Computed values

ordered Hf₀.₅Ti₀.₅Br₃ (No. 162), +4.5% biaxial strain in the (11-20) plane by rev-vdW-DF2 (remark: doubtful: the k-mesh, or the interpolation on it, may be too coarse) → net moment 0.07 μB/atom
cubic SrNbO₃ by PBEsol → volume 13.0 Å³/atom; vs lab value: SrNbO3 (Pnma): volume 13.07 Å³/atom (diffraction)
ordered Ge₀.₉Sn₀.₁ (No. 82), -1.6% biaxial strain in the (001) plane by HSE06 → theoretical band gap 0.68 eV; vs lab value: Ge0.9Sn0.1 (alloy, Fd-3m): smallest direct gap 0.53 eV (film, 59 nm, 82 K, photovoltage spectroscopy)
W3MoO12 (Pmmm), +0.8% biaxial strain in the (010) plane by r2SCAN (remark: doubtful) → mean electron mass 0.26 m_e
NaCl₃ (No. 166), +1% uniaxial strain along [1-100], other dimensions held by MS1 (remark: doubtful) → hole mass (harmonic mean over directions) 2.533 m_e
ordered TiSe₀.₅S₀.₅ (No. 164) by PBEsol → density of states within about 0.4 eV of the Fermi level 0.600 states/eV per atom
C₉H₅N (No. 2), +3% biaxial strain in the (010) plane, other dimensions held by r2SCAN+D3(BJ) → theoretical band gap 3.13 eV
V₂Se (No. 129), +0.8% uniaxial strain along [001] by rev-vdW-DF2 → density of states within about 0.2 eV of the Fermi level 0.843 states/eV per atom, energy relative to the unstrained cell 0.242 meV/atom, uniaxial stress, positive in tension 0.537 GPa
SrPdCl₆ (No. 148) by SevenNet-l3i5 (machine-learned potential) → volume 26.5 Å³/atom
InAl4AsSb4 (Imm2) by mBJ → hole mass (harmonic mean over directions) 0.225 m_e
Ta₄MoSSe₉ (No. 160), +1.2% biaxial strain in the (0001) plane by rVV10 → volume 22.6 Å³/atom
Cs2Mg2Zn6As3P3 (Fmm2), Fmm2 order with 47% unlike pairs by HSE06 → theoretical smallest direct gap 1.124 eV, energy relative to the C2 order with 73% unlike pairs 3.627 meV/atom
rocksalt LaS by MACE-MPA-0 (machine-learned potential) → bulk modulus 81 GPa; vs lab value: bulk modulus 89 GPa (powder, synchrotron X-ray diffraction in a diamond anvil cell)
PbMg₂SeTe₂ (No. 156) by SevenNet-0 (machine-learned potential) → volume 35.2 Å³/atom
TiMo3N4 (P2/m), +3% biaxial strain in the (001) plane by PET-MAD-S 1.6 (machine-learned potential) → energy relative to the unstrained cell 22.90 meV/atom, mean in-plane stress, positive in tension 11.89 GPa
RuPtP (F-43m) by r2SCAN → bulk modulus 255 GPa
C₆H₁₀Cl₄N₄Sn (No. 2), at 1.5 GPa by rVV10 → theoretical smallest direct gap 1.551 eV
Sc4SeS4 (C2/m) by r2SCAN → volume 20.4 Å³/atom
Ba3Sc2HfO9 (P-3m1), +0.5% biaxial strain in the (0001) plane by r2SCAN → strain normal to the (0001) plane -0.418 %
Cu3Ni3Sn2 (Pm), -1.2% biaxial strain in the (010) plane by PET-MAD-S 1.6 (machine-learned potential) → energy relative to the unstrained cell 2.917 meV/atom, mean in-plane stress, positive in tension -3.035 GPa
Sc₄In₃N₇ (No. 139), I4/mmm order with 19% unlike pairs by PBEsol → volume 11.8 Å³/atom
NaCuIn₂Se₄ (No. 39) by r2SCAN → energy of formation -0.72 eV/atom
Mn₂Fe₃Co₅ (No. 123) by PBEsol → lattice constant a 2.430 Å, lattice constant c 17.28 Å, density 9.308 g/cm³, mean distance to the nearest neighbour 2.413 Å, shortest distance from Co to its first shell of neighbours 2.399 Å, longest distance from Co to its first shell of neighbours 2.471 Å
FrCrTe₂ (No. 166), on the lattice of FrCrSe2 by HSE06 → net moment 0.75 μB/atom
AlB₅N₆ (No. 156), -1.2% biaxial strain in the (10-10) plane by GW (G0W0 from PBE) → theoretical smallest direct gap 6.557 eV
BaMoV₂O₈ (No. 164) by r2SCAN → energy of formation -2.67 eV/atom
Co₄ZnSi₃ (No. 146), -1.6% biaxial strain in the (0001) plane by PBEsol → theoretical band gap 0.00 eV
Mg4Ir4Ga2SiGe (I4mm) by PET-OMat-S (machine-learned potential) (remark: without LO-TO splitting) → top optical phonon 341 cm-1
ordered GeS₀.₂₅Te₀.₇₅ (No. 160) by r2SCAN → shear modulus (Hill average) 22.59 GPa, Young's modulus (Hill average) 55.87 GPa, elastic constant C11 86.04 GPa, elastic constant C12 22.63 GPa, elastic constant C13 25.52 GPa
NaLi2AcBi2 (P-3m1), on the lattice of NaLi2AcSb2 by PET-OMat-S (machine-learned potential) → shear modulus (Hill average) 28.79 GPa, Young's modulus (Hill average) 70.10 GPa, elastic constant C11 83.25 GPa, elastic constant C12 18.99 GPa, elastic constant C13 23.70 GPa, elastic constant C33 72.89 GPa
CrS₂, 2D sheet by PBEsol (remark: not the ground state; without LO-TO splitting) → top optical phonon 327 cm-1
Fe₃Cu₅ (No. 10), at 16 GPa by PBEsol (remark: doubtful) → longest distance from Fe to its first shell of neighbours 2.518 Å, change in volume -7.611 %